First-principles data

Compound; Space group; Case; Theory; Remark; Result; observed
ordered Ge0.1875Si0.8125; Pm; biaxially strained by -0.75% in the (001) plane; DFT-PBE; -; average volume per atom 21 Å³ per atom; -
ordered In0.5Al0.5Sb; R3m; -; DFT-PBE; -; calculated band gap 0.2 eV; -
Co2HfSi2; I4/mmm; uniaxial strain ε = +0.8% along [001]; PET-OMAD-S (machine-learned potential); -; wavenumber of the lowest-lying optical phonon at the Brillouin zone centre (negative if imaginary) 131.6 1/cm; -
VTaSe4; Cmmm; uniaxial strain ε = +0.75% along [001]; CHGNet 0.3.0 (machine-learned potential); -; average volume per atom 23 Å³ per atom; -
Sn6O; P-31m; -; GFN1-xTB (tight binding); -; average volume per atom 18 Å³ per atom; -
TiPtSi; F-43m; lattice parameters set to HfPtSi values; DFT-PBEsol; -; calculated band gap 0.8 eV; -
FeB-type YPt; -; uniaxial strain ε = -1.2% along [001]; DFT-r2SCAN; -; calculated band gap 0.0 eV; -
Pb2ZnBr6; I4/mmm; -; DFT (LDA); -; conduction-band effective mass 0.26 mₑ; -
ZrMoN2; P-3m1; -; DFT-r2SCAN; doubtful: it includes the strain energy of another functional's geometry; ΔEf -1.0 eV/atom; -
HfZrVN3; P3m1; -; DFT-r2SCAN; doubtful; ΔEf -1.7 eV/atom; -
FeZrO3; R-3; -; SevenNet-0 (machine-learned potential); not the ground state; average volume per atom 12 Å³ per atom; -
Cs2MgMnF6; R3m; -; PBE+U; -; average volume per atom 17 Å³ per atom; -
Sn2SiGe3; P3m1; +2% biaxial strain in the (0001) plane; DFT-PBEsol; -; out-of-plane strain normal to (0001) -0.910 %; -
GeSb2Se4; I-4m2; -; vdW-DF-C09; -; ΔEf -0.2 eV/atom; -
BiNbCl8; C2/m; on the lattice of BiNbBr8; PBE+D3(BJ); -; "mean nearest-neighbour (NN) spacing 2.436 angstrom; average distance from the Cl site to its first coordination shell 2.574 angstrom"; -
CaB2SnO6; R-3; -; LAK; -; average volume per atom 11 Å³ per atom; volume 10.96 Å³/atom (diffraction)